DFT-LDA run on WGe2 (P6222, hexagonal) finished: ΔE_f = 0.05 eV/atom
DFT-LDA run on AuTe2Cl (Cmcm), at 1.5 GPa finished: average volume per atom = 24.0 A^3/atom; vs expt.: AuTe2Cl (Cmcm) at ambient pressure: volume 26.16 Å³/atom (diffraction)
DFT (PBE) run on ScGaN2 (R-3m, rhombohedral) finished: computed E_g = 1.46 eV
DFT (PBE) run on Mn6AlGaC2 (Fm-3m), +1.6% uniaxial strain along [111] finished: total magnetic moment per atom = 0.79 μ_B/atom
r2SCAN meta-GGA run on Hf2Ti6CN3 (C2/m, monoclinic), -4.5% uniaxial strain along [100] finished: maximum first-shell Ti–neighbour separation r_max = 2.160 Å, average lateral strain = 1.466 %
r2SCAN meta-GGA run on Fe7PtMnNi5 (P4mm, tetragonal) finished: density of states within about 0.4 eV of the Fermi energy = 0.601 states/eV per atom, spin polarization near E_F = -38.07 %, largest local magnetic moment (spin contribution) = 3.098 Bohr magnetons
RPBE run on HfSiO4 (F-43m), on the lattice of GeSiO4 finished: computed smallest direct gap = 5.033 eV
HSE06 hybrid DFT run on SnSSe, sheet finished: computed E_g = 1.71 eV
rev-vdW-DF2 run on PbSi5C5Sn (P3m1), at 2 GPa (remark: doubtful) finished: density of states within about 0.4 eV of the Fermi energy = 0.131 states/eV per atom
DFT-LDA run on NbMoC2 (Pmm2), -0.5% biaxial strain in the (001) plane finished: average volume per atom = 10.6 A^3/atom
DFT-LDA run on GeSi2 (P-3m1, trigonal), -1% biaxial strain in the (0001) plane finished: lowest zone-centre optic mode frequency (negative when imaginary) = 74.39 cm-1
DFT (PBEsol) run on BaMgAs (I4/mmm, tetragonal) (remark: doubtful: it relaxed to a cell whose proportions differ from the given one's by over 8%) finished: lowest zone-centre optic mode frequency (negative when imaginary) = -98.30 cm-1
DFT (PBEsol) run on ScYSi2O7 (C2, monoclinic) finished: average volume per atom = 12.1 A^3/atom
PET-OMAD-S (machine-learned potential) run on 8H-SiC, +1% uniaxial strain along [1-100] finished: average volume per atom = 10.4 A^3/atom; vs expt.: unstrained SiC (8-layer polytype, P63mc): volume 10.34 Å³/atom (diffraction)
WC run on NiSnH3 (Cmcm, orthorhombic) (remark: doubtful: it includes the strain energy of another functional's geometry) finished: ΔE_f = 0.09 eV/atom
DFT (PBEsol) run on Hf2W (Cmmm), +2.4% uniaxial strain along [010] finished: maximum first-shell W–neighbour separation r_max = 2.637 Å, average lateral strain = -0.640 %
SevenNet-0 (machine-learned potential) run on Fe2GaSb (P21, monoclinic), -1.6% biaxial strain in the (001) plane finished: average volume per atom = 14.4 A^3/atom
PET-OMat-S (machine-learned potential) run on Cd2SnGeAs4 (I-4, tetragonal) finished: average volume per atom = 28.0 A^3/atom
DFT-LDA run on Ga2TaNbN4 (P-6m2, hexagonal), P-6m2 order with 20% unlike pairs (remark: doubtful: it includes the strain energy of another functional's geometry) finished: ΔE_f = -0.96 eV/atom
PBE+D3 run on InGaSe2 (P63mc, hexagonal) finished: computed E_g = 0.31 eV
DFT (PBE) run on Cs2PdCuF6 (Fm-3m) finished: crystal density = 5.637 g/cc, a-axis lattice constant = 8.653 Å, ⟨d_NN⟩ (Cu site, 6-fold coordination) = 2.112 Å
B3LYP run on Cu2InGaO4 (P2/m, monoclinic), -3% uniaxial strain along [100] finished: computed smallest direct gap = 2.628 eV
PET-OMAD-S (machine-learned potential) run on B2 AlCo (Pm-3m, cubic) finished: average volume per atom = 11.2 A^3/atom
r²SCAN+rVV10 run on W2GeSi3 (Amm2, orthorhombic), +2% uniaxial strain along [100] finished: computed E_g = 0.00 eV